Simulation summary

[HSE] full-Heusler NbFe2Al: volume = 12 A^3/atom
[r²SCAN] Ir6Cu3Mg2Zn (Cmm2): density = 14.37 g/cm3, mean NN distance = 2.650 Å, lattice parameter a = 3.869 Å, lattice parameter b = 11.59 Å, lattice parameter c = 7.511 Å, avg. distance from Zn to its 12 NNs = 2.721 Å
[PET-MAD-S 1.6 (machine-learned potential)] Ag5ScF8 (C2/m): volume = 15 A^3/atom
[r²SCAN] IrIn6 (P4/mmm), +3% biaxial strain in the (110) plane: lattice strain Δd/d0 of the (110) planes = -3.177 %
[r²SCAN] La6BiO12 (R-3): lowest zone-center optical phonon frequency (negative if imaginary) = 91.58 cm⁻¹
[r²SCAN] CsRb2At3 (P-3m1), +0.5% (0001) biaxial strain: E_strain = 0.089 meV/atom, average in-plane stress (tensile positive) = 0.051 GPa
[GGA-PBEsol] K3In2I5 (I4/mmm): lowest zone-center optical phonon frequency (negative if imaginary) = 12.14 cm⁻¹, one-third of the trace of the high-frequency dielectric tensor = 4.829, n_avg (long-wavelength limit, mean over directions) = 2.198
[r²SCAN] Ca2AgO6I (R3), +1.5% uniaxial strain along [1-100] (remark: without LO-TO splitting): highest Γ-point phonon frequency = 667 cm⁻¹
[r²SCAN] InHfZn (I4mm): 300 K lattice-scattering resistivity in the basal plane = 15.83 μΩ cm, c-axis electron-phonon resistivity at 300 K = 47.74 μΩ cm, e-ph coupling constant = 0.443, electronic mean free path ℓ at 300 K = 6.773 nm
[MACE-MPA-0 (machine-learned potential)] Ge3Si6C (Cm), uniaxial [001] strain of -3%: E_strain = 7.869 meV/atom, uniaxial stress (tension positive) = -4.449 GPa
[rVV10] Sn2TiS2Se4 (P-3m1), -1.5% (0001) biaxial strain: lowest zone-center optical phonon frequency (negative if imaginary) = -78.85 cm⁻¹
[DSH+SOC] ZrCoBi (F-43m), -2% uniaxial strain along [110]: calculated bandgap = 0.7 eV
[rigid-ion Morse (force field)] Li2GeO3 (lithium metagermanate) (Cc): volume = 11 A^3/atom [experiment: Li2GeO3 (Cmc21): volume 10.66 Å³/atom (diffraction)]
[PET-OMat-S (machine-learned potential)] ZnCdTe2 (P-4m2), 1 + 1 superlattice: lattice thermal conductivity at 300 K, averaged over x, y and z = 5.833 W m⁻¹ K⁻¹, κ_lat ⊥ c at 300 K = 6.015 W m⁻¹ K⁻¹, phonon thermal conductivity along the c-axis at 300 K = 5.468 W m⁻¹ K⁻¹, average lattice thermal conductivity of the isotopically pure crystal at 300 K = 5.965 W m⁻¹ K⁻¹ [experiment: Cd0.5Zn0.5Te (alloy, F-43m): thermal conductivity 2.473 W/(m K) (295 K, photopyroelectric diffusivity and effusivity)]
[r2SCAN-L] Al3N2P (P3m1), +4.5% shear strain between [0001] and [11-20]: calculated bandgap = 0.0 eV
[r²SCAN] BaScIn2 (P4/mmm): volume = 29 A^3/atom
[PET-OMat-S (machine-learned potential)] Zn2OSe (I-42d) (remark: without LO-TO splitting): highest Γ-point phonon frequency = 428 cm⁻¹
[PET-OMat-S (machine-learned potential)] RhNi7 (Fm-3m): lowest zone-center optical phonon frequency (negative if imaginary) = 120.2 cm⁻¹
[GGA-PBEsol] WHfVO6 (P2): density = 4.365 g/cm3, mean NN distance = 1.830 Å, lattice parameter a = 5.578 Å, lattice parameter b = 6.791 Å, lattice parameter c = 5.656 Å, β angle of the conventional unit cell = 115.3 °
[PET-MAD-S 1.6 (machine-learned potential)] Y2Ga3N5 (Imm2): bulk elastic modulus = 154 GPa
[HSE] Y6SnGeC2 (Fm-3m): volume = 23 A^3/atom
[PET-OMat-S+D3(BJ) (machine-learned potential)] Ga5AlSb6 (P31m): lowest zone-center optical phonon frequency (negative if imaginary) = 37.27 cm⁻¹, lattice thermal conductivity at 300 K, averaged over x, y and z = 18.24 W m⁻¹ K⁻¹, κ_lat ⊥ c at 300 K = 17.31 W m⁻¹ K⁻¹, phonon thermal conductivity along the c-axis at 300 K = 20.10 W m⁻¹ K⁻¹, average lattice thermal conductivity of the isotopically pure crystal at 300 K = 18.54 W m⁻¹ K⁻¹
[MACE-MPA-0 (machine-learned potential)] L12-ordered Ni3Co: lowest zone-center optical phonon frequency (negative if imaginary) = 188.1 cm⁻¹
[SevenNet-0 (machine-learned potential)] V2FePd5 (I4/mmm) (remark: without LO-TO splitting): highest Γ-point phonon frequency = 230 cm⁻¹
[SevenNet-0 (machine-learned potential)] ScNbO4 (scandium niobate) (C2/c): bulk elastic modulus = 137 GPa
[GGA-PBEsol] Na3H2At (I4/mmm), +1% (001) biaxial strain (remark: without LO-TO splitting): highest Γ-point phonon frequency = 763 cm⁻¹
[GGA-PBEsol] RbAgH3 (I4/mmm), at the lattice parameters of KAgH3: lowest zone-center optical phonon frequency (negative if imaginary) = 85.73 cm⁻¹
[OFR2] LuZr3N4 (Pm-3m): volume = 12 A^3/atom
[GGA-PBEsol] Hf3ZrC2N2 (P-6m2): volume = 12 A^3/atom
[r2SCAN+SOC] LaIn2BiTe3S (Pm): formation energy from the elements = -0.8 eV/atom
[HSE] IrCu (R-3m): bulk elastic modulus = 249 GPa
[GGA-PBEsol] CoNi3In4 (Im-3m): elastic stiffness constant C44 = 71.38 GPa, highest spin magnetic moment among all atomic sites = 0.915 μ_B, Poisson's ratio (Voigt–Reuss–Hill average) = 0.364, speed of sound (longitudinal, polycrystalline) = 4.439 km s⁻¹, polycrystalline transverse sound velocity = 2.054 km s⁻¹, elastic-constant Debye temperature TD = 280.1 K